Calculations on CuMnO2 (space group P-1) (-2% uniaxial strain along [100]) with hybrid DFT (HSE06) yield a cell volume per atom of 11.5 Å^3/atom. Experimentally, unstrained CuMnO2 (C2/m) has a volume of 11.38 Å³/atom (diffraction). With DFT-PBEsol, we obtain for La2YMn4Sn4 (space group Immm) (P = 4 GPa) (remark: not the ground state) a cell volume per atom of 20.9 Å^3/atom.